Computed values

crystal  space group  method  volume [Å3/atom]  measured
anti-CdCl2-type Cs2O  R-3m  DFT (LDA)  31  volume = 33.10 Å³/atom (diffraction)
titanium vanadium oxide (TiVO<sub>4</sub>)  Cmmm  SevenNet-0 (machine-learned potential)  11  -
CaZrBi<sub>2</sub> intermetallic  R-3m  PET-OMAD-S (machine-learned potential)  29  -
magnesium zinc cadmium oxide (Mg<sub>2</sub>Zn<sub>3</sub>CdO<sub>6</sub>)  Cm  DFT (LDA)  12  -
indium aluminum nitride (InAlN<sub>2</sub>)  P3m1  DFT-PBEsol  13  -
Cd2STe  P3m1  PET-OMat-S (machine-learned potential)  31  -
scandium aluminum indium nitride (Sc<sub>4</sub>AlInN<sub>6</sub>)  Cmmm  PET-OMAD-S (machine-learned potential)  11  -
monoclinic HfO<sub>2</sub>  -  PET-OMat-S (machine-learned potential)  12  volume = 11.53 Å³/atom (diffraction)